Calculated properties

formula & space group & system & functional & remark & result & expt. \\
\hline
Pb4H8N2S2 & C2/c & - & M06-SX & - & calculated band gap 2.75 eV & - \\
FeC4O4 & Ibam, no. 72 & keeping the RuC4O4 lattice & rev-vdW-DF2 & - & hole mass (harmonic mean over directions) 2.617 m_e & - \\
PbSnTe2 & P-1, no. 2 & ordered P-1 structure & rev-vdW-DF2 & - & formation energy -0.31 eV/atom & - \\
CoPt7 & I4/mmm, no. 139 & - & PBEsol & - & density of states within about 0.2 eV of the Fermi level 1.381 states/eV per atom; spin polarisation near the Fermi level -22.50 %; largest spin moment on one atom 2.022 μB & - \\
Al8P5Sb3 & Amm2, no. 38 & - & PBEsol & - & calculated smallest direct gap 0.639 eV & - \\
B2 lead sulfide & - & P = 3 GPa & r2SCAN & - & volume 23.0 Å³/atom & PbS (Fm-3m) at ambient pressure: volume = 26.15 Å³/atom (diffraction) \\
CdGaPSe & R3m, no. 160 & - & vdW-DF2 & - & elastic constant C44 20.76 GPa; Poisson's ratio (Hill average) 0.274; longitudinal speed of sound in a polycrystal 4.128 km/s; transverse speed of sound in a polycrystal 2.302 km/s; elastic Debye temperature 254.7 K & - \\
HoSCl & Pmmn, no. 59 & P = 8 GPa & LDA (VWN) & - & largest spin moment on one atom 3.752 μB & - \\
methane & I-43m, no. 217 & P = 1.5 GPa & HSE06+D3 & doubtful: two programs disagree under rVV10 & hole mass (harmonic mean over directions) 1.591 m_e & - \\
Cd3Hg2ZnSe6 & P3m1, no. 156 & - & Stillinger-Weber (force field) & - & bulk modulus 55 GPa & - \\
Ni3GeSe4 & Fmm2, no. 42 & - & r2SCAN & - & density of states within about 0.4 eV of the Fermi level 0.768 states/eV per atom & - \\
Cd4ZnSeTe4 & Cm, no. 8 & - & r2SCAN & without LO-TO splitting & highest zone-center phonon frequency 197 cm-1 & - \\
Sb4S3Se3 & - & two-dimensional (2D) nanosheet, in-plane ε_xx = ε_yy = +4% & HSE06@PBE & doubtful & ionization energy 6.09 eV & - \\
TiMn2Fe5 & I4/mmm & at 2.5 GPa & r2SCAN & doubtful: it relaxed to a cell whose proportions differ from the given one's by over 8% & volume 12.8 Å³/atom & - \\
VAu3 & I4/mmm, no. 139 & - & MACE-MPA-0 (machine-learned potential) & not the ground state & volume 17.2 Å³/atom & - \\
Hf3VN & C2/m & - & mBEEF & doubtful: it includes the strain energy of another functional's geometry & formation energy -0.64 eV/atom & - \\
Gd3S2F4 & I4/mmm, no. 139 & +1.5% axial strain in the [001] direction & HSE06 & - & volume 16.8 Å³/atom & - \\
Mg2CdSn3O6 & Cm, no. 8 & shear strain of +6.75% between the [100] and [010] directions & rev-vdW-DF2 & - & mean electron effective mass 0.31 m_e & - \\
Y2AsSb & R-3m, no. 166 & - & GAM & - & volume 27.7 Å³/atom & - \\
Y3Ir & Cmcm & at 8 GPa & PBEsol & - & density of states within about 0.2 eV of the Fermi level 1.060 states/eV per atom & - \\
W6Si3C2N & P2, no. 3 & ε_biax = +0.5% in the (001) plane & PBEsol & - & volume 12.9 Å³/atom & - \\
Nb5MoSn2 & P-4m2, no. 115 & ε_biax = -3% in the (001) plane & r2SCAN & - & volume 17.5 Å³/atom & - \\
Be2ZnCd2SSe4 & P1, no. 1 & ordered Cm structure with 42% unlike-atom pairs & HSE06 & - & volume 21.9 Å³/atom & - \\
SbBS & R-3m, no. 166 & keeping the SbBSe lattice & mBEEF & - & density of states within about 0.2 eV of the Fermi level 0.130 states/eV per atom & - \\
Hf3Ti3CoSeS & P-6, no. 174 & +1.6% biaxial strain in (0001), no Poisson relaxation & PET-OMAD-S (machine-learned potential) & - & energy relative to the unstrained cell 7.284 meV/atom; mean in-plane stress, positive in tension 4.472 GPa & - \\
Mn2SbBi & R-3m & on the lattice of Sc2SbBi & PBEsol & - & density of states within about 0.2 eV of the Fermi level 0.408 states/eV per atom; mean Fermi velocity 6.900 10⁵ m/s; spin polarisation near the Fermi level 34.16 %; shear modulus (Hill average) 16.77 GPa; Young's modulus (Hill average) 42.50 GPa; elastic constant C11 52.04 GPa & - \\
BaRhRuSn2 & P4/nmm & - & r2SCAN & - & formation energy -0.39 eV/atom & - \\
Ga4PAsSb2 & Cm, no. 8 & shear strain of +6.75% between the [001] and [010] directions & r2SCAN & doubtful: the k-mesh, or the interpolation on it, may be too coarse & density of states within about 0.2 eV of the Fermi level 0.020 states/eV per atom & - \\
CoPt & P4/nmm & - & LDA & - & lowest optical phonon at the zone centre (negative if imaginary) 92.49 cm⁻¹ & - \\
HgO & P3221 & +2% uniaxial strain along [11-20], other dimensions held & HSE06+D3 & - & calculated band gap 2.74 eV & unstrained HgO (Pnma): band gap = 2.19 eV (powder, photoconductivity) \\
YGeTaO6 & P312, no. 149 & -3% biaxial strain in (0001), no Poisson relaxation & PBEsol & doubtful & mean electron effective mass 0.70 m_e & - \\
Sr2IrH5 & I4mm & - & LDA & - & formation energy -0.84 eV/atom & - \\